Formula, Space group, Theory, Volume [Å³/atom], experiment
BaY4Ca, P4/mmm, SevenNet-0 (machine-learned potential), 38, -
niggliite (PtSn), -, PET-OMat-S (machine-learned potential), 21, volume 19.78 Å³/atom (diffraction)
Sb2OSe2, "C2/m, no. 12", DFT (LDA), 23, -
ordered Mg0.75Zn0.25O, "I-42m, no. 121", DFT-PBEsol, 12, -